r²SCAN gives NdBi2O4Br (P4/mmm) a volume of 18.2 Å³ per atom. In experiments on it, the volume is 17.78 Å³/atom (diffraction).

r²SCAN+rVV10 predicts that KAlH4P4O14 (No. 2) has a magnetic moment of 0.00 μB per atom.